DFT results

At the DFT-r2SCAN level, Ti₄SiAs₃ (P6̄m2) shows a shear modulus of 73 GPa and a Young's modulus of 183 GPa.
At the DFT-r2SCAN level, CoSrN (P4₂/mmc) shows a shear modulus of 51 GPa and a Young's modulus of 131 GPa.
According to DFT-r2SCAN, R-Nb₂O₅ has a shear modulus of 55 GPa and a Young's modulus of 148 GPa. As measured, Nb2O5 (P2/m) has a shear modulus of 58.5 GPa (polycrystal, 295 K, sonic resonance). As measured, Nb2O5 (phase not stated) has a Young's modulus of 180 GPa (298 K).
At the DFT-r2SCAN level, Co₉NaSi₄ (I4/mcm) shows a shear modulus of 54 GPa and a Young's modulus of 147 GPa.
At the DFT-r2SCAN level, Cr₃TiB₈ (R3m) (no spin) shows a shear modulus of 246 GPa and a Young's modulus of 575 GPa.
At the r2SCAN+rVV10 level, Th₅CdSe₄ (C2/m) shows a shear modulus of 30 GPa and a Young's modulus of 81 GPa.
According to r2SCAN+rVV10, Hg₄PoTe₃ (P3₁21) has a shear modulus of 14 GPa and a Young's modulus of 35 GPa.
According to r2SCAN+U, MgTi5O10 (P21) has a shear modulus of 75 GPa and a Young's modulus of 197 GPa.
According to r2SCAN+rVV10, BeCu₃Te₄ (I4̄2m) has a shear modulus of 14 GPa and a Young's modulus of 38 GPa.
At the DFT-r2SCAN level, PaYbO₃ (Pnma) shows a shear modulus of 51 GPa and a Young's modulus of 135 GPa.
At the DFT-r2SCAN level, GaCr₄GeC₂ (P6̄m2) shows a shear modulus of 88 GPa and a Young's modulus of 213 GPa.
According to DFT-r2SCAN, Zn2Fe2Tc2O9 (P-3c1) has a shear modulus of 71 GPa and a Young's modulus of 191 GPa.
At the r2SCAN+rVV10 level, Nb₃S₄ (P6₃/m) shows a shear modulus of 55 GPa and a Young's modulus of 139 GPa.
At the DFT-r2SCAN level, ScRhB (Pbam) shows a shear modulus of 102 GPa and a Young's modulus of 258 GPa.
At the r2SCAN+U level, Fe₃K₄BO₈ (Cc) shows a shear modulus of 32 GPa and a Young's modulus of 81 GPa.
At the DFT-r2SCAN level, ZnCd₂MgTe₄ (I4̄) shows a shear modulus of 16 GPa and a Young's modulus of 43 GPa.
According to DFT-r2SCAN, BeCoV₂B₆ (Amm2) has a shear modulus of 176 GPa and a Young's modulus of 434 GPa.
At the DFT-r2SCAN level, NiZrSi (Pnma) shows a shear modulus of 108 GPa and a Young's modulus of 267 GPa.
At the r2SCAN+U level, FeSbO₄ (Pnc2) shows a shear modulus of 100 GPa and a Young's modulus of 258 GPa.
According to r2SCAN+rVV10, AlGeSe (P2/m) has a shear modulus of 21 GPa and a Young's modulus of 52 GPa.
According to DFT-r2SCAN, MgCoNi (Imma) has a shear modulus of 63 GPa and a Young's modulus of 162 GPa.
According to DFT-r2SCAN, Ba2NbMoO6 (I41/amd) has a shear modulus of 102 GPa and a Young's modulus of 255 GPa.
At the DFT-r2SCAN level, IrFeO₃ (P6₃/mmc) shows a shear modulus of 74 GPa and a Young's modulus of 200 GPa.
According to DFT-r2SCAN, Ac4Mn3AlSi4B12 (C222) has a shear modulus of 100 GPa and a Young's modulus of 234 GPa.
At the DFT-PBEsol level, Ni3Ga2As (Pnma) shows a shear modulus of 53 GPa and a Young's modulus of 143 GPa.
According to DFT-r2SCAN, YInB₂O₆ (R3̄) has a shear modulus of 67 GPa and a Young's modulus of 176 GPa.
According to DFT-r2SCAN, MgCu₅O₈ (P2₁/c) has a shear modulus of 51 GPa and a Young's modulus of 133 GPa.
According to r2SCAN+rVV10, Cs₁₂GaGe₄NbS₁₈ (Cm) has a shear modulus of 8 GPa and a Young's modulus of 20 GPa.
At the r2SCAN+U level, Li3La8Mn2Sb3O24 (P-1) shows a shear modulus of 62 GPa and a Young's modulus of 158 GPa.
According to DFT-r2SCAN, Fe₂Se₃ (Imm2) has a shear modulus of 14 GPa and a Young's modulus of 36 GPa.
According to DFT-r2SCAN, PtMn₃As₂ (I4̄2d) has a shear modulus of 33 GPa and a Young's modulus of 87 GPa.
At the DFT-r2SCAN level, Mn₉Si₇N₁₆ (P4̄) shows a shear modulus of 88 GPa and a Young's modulus of 229 GPa.